crystal	space group	system	functional	remark	result	experiment
In2GaAlP4	P3m1	-	PBEsol	without LO-TO splitting	maximum zone-center phonon frequency (no LO-TO splitting) 431 cm^-1	-
NaCu2VSe4	P-42m	on the lattice of AgCu2VSe4	PET-OMAD-S (machine-learned potential)	without LO-TO splitting	maximum zone-center phonon frequency (no LO-TO splitting) 368 cm^-1	-
La4Se3SCl4	Pm	ε_biax = +2.4% in the (001) plane, all other strains zero	r2SCAN+D3(BJ)	-	calculated smallest direct gap 1.865 eV	-
La2Ga2O2Se3S	Pmc2_1	-	HSE06	-	calculated smallest direct gap 2.717 eV	-
Ga2S2Te	I4_1md	-	r2SCAN	-	length of lattice vector a 7.130 Å; lattice constant c 10.22 Å; ρ_calc 4.233 g/cm³; average distance between Te and its 2 nearest neighbours 2.562 Å	-
B2 PdCu	Pm-3m	-	LDA	-	volume per atom 12.6 Å3/atom	volume 13.34 Å³/atom (diffraction)
AgAlSiTe3Se	P1	-	r2SCAN	doubtful	harmonic average of the effective mass of holes over crystal directions 1.127 mₑ	-
La3Tl3S3TeSe2	Cm	-	r2SCAN	-	volume per atom 31.9 Å3/atom	-
MgCd3S4	P-43m	-	PET-OMAD-S (machine-learned potential)	-	volume per atom 24.2 Å3/atom	-
Pb2Ge7Si	Imm2	-	HSE06	-	density of states within about 0.4 eV of the Fermi energy 0.037 states/eV per atom	-
ZrSi2Ge3	P3m1	-	HSE06	-	calculated Eg 0.22 eV	-
Cd3ZnSe4	Amm2	-	TASK	-	calculated smallest direct gap 1.994 eV	-
MgZnS2	P3m1	pressurized to 4 GPa	B3LYP	-	calculated Eg 4.19 eV	-
LaPt4Al3	R-3m	-	HSE06	-	calculated Eg 0.00 eV	-
TaPd3	Pmmn	-	r2SCAN	-	volume per atom 15.2 Å3/atom	TaPd3 (I4/mmm): volume 15.01 Å³/atom (diffraction)
SrMgSF2	P4mm	-	PBEsol	-	ε(0) 8.1	-